formula  space group  system  method  result  measured
rocksalt sodium chloride  -  -  PET-OMAD-S (machine-learned potential)  cell volume per atom 22.1 Å^3/atom  volume = 22.42 Å³/atom (295 K, diffraction)
Ni$_3$Pt$_2$Fe$_5$  P4/mmm, No. 123  -1% biaxial strain parallel to (001)  DFT (PBEsol)  density of states within about 0.2 eV of the Fermi energy 0.695 states/eV per atom; spin polarisation in the vicinity of the Fermi level -43.45 %; highest spin moment of any atom 2.679 μB; E$_{strained}$ − E$_{unstrained}$ 2.492 meV per atom; avg. in-plane stress (+ = tension) -3.375 GPa  -
ZrVS$_2$Se$_2$  P$\bar{3}$m1, No. 164  -1.5% biaxial strain parallel to (0001)  PBE+D3(BJ)  net spin moment 0.18 μB per atom  -
Cd$_3$ZnO$_4$  P$\bar{4}$3m, No. 215  +0.5% biaxial strain parallel to (001)  PET-OMat-S+D3(BJ) (machine-learned potential)  cell volume per atom 15.4 Å^3/atom  -
NbTaN$_2$  P3m1, No. 156  -  DFT (r2SCAN)  enthalpy of formation -0.90 eV/atom  -
Bi3AlO6  Imm2  -  DFT (PBEsol)  directional harmonic mean hole mass ⟨1/m$_h$*⟩⁻¹ 0.861 m_0  -
Pd$_3$Pt$_2$Co$_3$  P4mm, No. 99  -  rSCAN  net spin moment 0.97 μB per atom  -
Hf3Se5S  -  sheet, +1.6% biaxial strain in its plane  DFT (PBE)  E$_{vac}$ − E$_{VBM}$ 5.82 eV  -
rock-salt HfN  Fm-3m  -  rev-vdW-DF2  density of states within about 0.2 eV of the Fermi energy 0.305 states/eV per atom; average Fermi velocity 10.78 10⁵ m/s; shear modulus (VRH average) 167.9 GPa; VRH-averaged elastic modulus E 419.0 GPa; stiffness matrix element C11 610.1 GPa; stiffness matrix element C12 110.4 GPa  shear modulus = 202 GPa (cubic), Young's modulus = 411 GPa (rock salt), C11 = 679 GPa (295 K, neutron scattering), C12 = 119 GPa (rock salt)
Nb4RuAlC2  P-3m1  +6.75% shear strain between [0001] and [11-20]  LAK  density of states within about 0.4 eV of the Fermi energy 0.413 states/eV per atom  -
rock-salt AgCl  Fm-3m  -  DFT (PBE)  CBM effective mass 0.27 m_0  electron mass = 0.43 m_e
NiCuCaP$_2$  I$\bar{4}$m2, No. 119  with the lattice vectors of CaAgNiP$_2$  DFT (PBEsol)  density of states within about 0.2 eV of the Fermi energy 0.299 states/eV per atom  -
In$_2$Ni$_4$MnLu  R$\bar{3}$m, No. 166  +0.8% biaxial strain parallel to (0001)  DFT (PBE)  net spin moment 0.54 μB per atom  -
CdZnS2  P3m1  -  GLLB-SC  directional harmonic mean hole mass ⟨1/m$_h$*⟩⁻¹ 0.527 m_0  -
Ta$_3$HfC$_4$  Pm$\bar{3}$m, No. 221  +1% biaxial strain parallel to (111)  DFT (PBEsol)  density of states within about 0.2 eV of the Fermi energy 0.289 states/eV per atom  -
Sn3GeO4  P21  -3% biaxial strain in the (010) plane, other dimensions held  rev-vdW-DF2  calculated minimum direct band gap 1.325 eV  -